{"compound": "sellaite (MgF2)", "system": "-0.8% [110] uniaxial strain", "method": "GW (G0W0@PBE)", "calculated min. direct gap [eV]": 11.15, "measured": "unstrained MgF2 (P42/mnm): band gap = 12.4 eV (reflectance)"}
{"compound": "Ba2ZnAsBi", "space_group": "Ima2, orthorhombic", "method": "RPBE+D3", "calculated min. direct gap [eV]": 0.445}
{"compound": "ordered Sc0.5Al0.5N", "space_group": "P3m1, trigonal", "system": "cell parameters taken from InAlN2", "method": "GW (G0W0@PBE)", "calculated min. direct gap [eV]": 4.448}
{"compound": "AlScO3", "space_group": "Pm-3m, cubic", "method": "DFT-PBE", "calculated min. direct gap [eV]": 2.248}
{"compound": "Bi2S3", "system": "2D sheet, +2% in-plane biaxial strain", "method": "PBE0@PBE", "calculated min. direct gap [eV]": 2.654}
{"compound": "CdI2-type HfS2", "method": "rev-vdW-DF2", "calculated min. direct gap [eV]": 1.853}
{"compound": "Zn5CdO6", "space_group": "P3m1, trigonal", "system": "cell parameters taken from MgZn5O6", "method": "DFT-PBEsol", "calculated min. direct gap [eV]": 0.177}
{"compound": "Zr2PbSiO8", "space_group": "I-4m2", "method": "PBE0@PBE", "calculated min. direct gap [eV]": 4.719}
{"compound": "SnCe2SiO8", "space_group": "I-4m2, tetragonal", "system": "+2% (110) biaxial strain, out-of-plane dimension fixed", "method": "PBE0", "calculated min. direct gap [eV]": 3.408}
{"compound": "AsAlO3", "space_group": "R3m, rhombohedral", "system": "at a pressure of 6 GPa", "method": "GW (G0W0@PBE)", "calculated min. direct gap [eV]": 6.207}
{"compound": "InSe", "system": "2D sheet, +2.4% in-plane uniaxial strain perpendicular to the shortest lattice vector", "method": "PBE0@PBE", "calculated min. direct gap [eV]": 2.655}
{"compound": "AlB3N4", "space_group": "Pmm2", "method": "DFT (LDA)", "calculated min. direct gap [eV]": 2.608}
{"compound": "AlLaO3", "space_group": "Imma, orthorhombic", "system": "biaxial ε∥ = -3%, (001) plane", "method": "r²SCAN+rVV10", "calculated min. direct gap [eV]": 4.029, "measured": "unstrained AlLaO3 (R-3c): band gap = 5.6 eV (single crystal, optical measurement)"}
{"compound": "PbCdSeTe", "space_group": "P3m1, trigonal", "method": "HSE06+D3(BJ)", "calculated min. direct gap [eV]": 2.142}
{"compound": "hexagonal ZnSe", "method": "DFT-HSE06", "calculated min. direct gap [eV]": 2.497, "measured": "band gap = 2.8 eV (wurtzite, 0 K, direct)"}
{"compound": "beta-Si3N4", "system": "under +1.5% shear between [11-20] and [1-100]", "method": "GFN1-xTB (tight binding)", "calculated min. direct gap [eV]": 5.190, "measured": "unstrained Si3N4 (c (cubic), Fd-3m): band gap = 4.8 eV"}
{"compound": "InN", "space_group": "F-43m, cubic", "method": "DFT-HSE06", "calculated min. direct gap [eV]": 0.524, "measured": "band gap = 0.61 eV (zincblende, direct)"}
{"compound": "GeSi5", "space_group": "P3m1, trigonal", "method": "HSE06@PBE", "calculated min. direct gap [eV]": 1.354}
{"compound": "Pb4S2SeTe", "space_group": "Cmmm, orthorhombic", "method": "TPSS", "remark": "doubtful: the gap is so narrow that the bands may be crossed or inverted", "calculated min. direct gap [eV]": 0.052}
{"compound": "HfZrTiO6", "space_group": "P3m1", "method": "GW (G0W0@PBE)", "calculated min. direct gap [eV]": 3.439}
{"compound": "AlScLa2O6", "space_group": "Fm-3m, cubic", "system": "cell parameters taken from La2FeAlO6", "method": "SCAN", "calculated min. direct gap [eV]": 3.897}
{"compound": "39R-SiC", "method": "DFT-PBEsol", "calculated min. direct gap [eV]": 2.832, "measured": "SiC (3C, F-43m): smallest direct gap = 6.0 eV (298 K)"}
{"compound": "KBiHf2O6", "space_group": "Amm2", "method": "mBJ", "calculated min. direct gap [eV]": 5.155}
{"compound": "orthorhombic ScLaO3", "system": "+4.5% [100] uniaxial strain", "method": "DFT-HSE06", "calculated min. direct gap [eV]": 5.735, "measured": "unstrained ScLaO3 (Pnma): band gap = 6.0 eV (onset of optical conductivity)"}
{"compound": "BaPbZr2O6", "space_group": "Pmm2", "system": "+1.6% uniaxial strain along [001], other dimensions held", "method": "PBE0@PBE", "calculated min. direct gap [eV]": 5.684}
{"compound": "Ga2B3P5", "space_group": "Imm2", "method": "HSE06@PBE", "calculated min. direct gap [eV]": 1.463}
{"compound": "ZrSeS", "system": "2D sheet", "method": "DFT-PBE", "calculated min. direct gap [eV]": 1.351}
{"compound": "AgLiCl2", "space_group": "P4/mmm, tetragonal", "method": "LDA+SOC", "calculated min. direct gap [eV]": 3.421}
{"compound": "Al2Ga4P5As", "space_group": "Pmm2, orthorhombic", "system": "at a pressure of 2 GPa", "method": "DFT-PBEsol", "calculated min. direct gap [eV]": 1.411}
{"compound": "TiSnBa2O6", "space_group": "Fm-3m, cubic", "system": "+2% [001] uniaxial strain", "method": "DFT-PBEsol", "calculated min. direct gap [eV]": 2.828}
{"compound": "RuSe2", "space_group": "Pnnm, orthorhombic", "system": "-0.8% [010] uniaxial strain", "method": "TASK", "calculated min. direct gap [eV]": 1.409}
{"compound": "orthorhombic GeS", "space_group": "Pnma", "method": "HSE06@PBE", "calculated min. direct gap [eV]": 1.766, "measured": "smallest direct gap = 1.7 eV (single crystal, 20 K, photoreflectance)"}